Al6C3N2 (R-3m): theory against experiment

### Density
| source | value | notes |
|---|---|---|
| HSE | 3.05 g/cm³ | calculated |
| r2SCANh | 3.06 g/cm³ | calculated |
| r2SCAN+rVV10 | 3.06 g/cm³ | calculated |
| r²SCAN | 3.045 g/cm³ | calculated |
| GGA-PBE | 2.99 g/cm³ | calculated |
| lab | 3.076 g/cm³ | X-ray density, X-ray diffraction |

### Lattice constant c
| source | value | notes |
|---|---|---|
| r²SCAN | 40.25 Å | calculated |
| GGA-PBEsol | 40.32 Å | calculated |
| GGA-PBE | 40.52 Å | calculated |
| lab | 40.03 Å | X-ray diffraction |

### Volume
| source | value | notes |
|---|---|---|
| GAM | 11.22 Å³/atom | calculated |
| r2SCANh | 11.14 Å³/atom | calculated |
| GGA-PBEsol | 11.23 Å³/atom | calculated |
| SCAN+rVV10 | 11.1 Å³/atom | calculated |
| HSE | 11.17 Å³/atom | calculated |
| MACE-MPA-0 (machine-learned potential) | 11.53 Å³/atom | calculated |
| GGA-PBE | 11.41 Å³/atom | calculated |
| r2SCAN+rVV10 | 11.14 Å³/atom | calculated |
| r²SCAN | 11.17 Å³/atom | calculated |
| lab | 11.08 Å³/atom | diffraction |

### Lattice constant a
| source | value | notes |
|---|---|---|
| GGA-PBEsol | 3.259 Å | calculated |
| r²SCAN | 3.256 Å | calculated |
| GGA-PBE | 3.275 Å | calculated |
| lab | 3.248 Å | X-ray diffraction |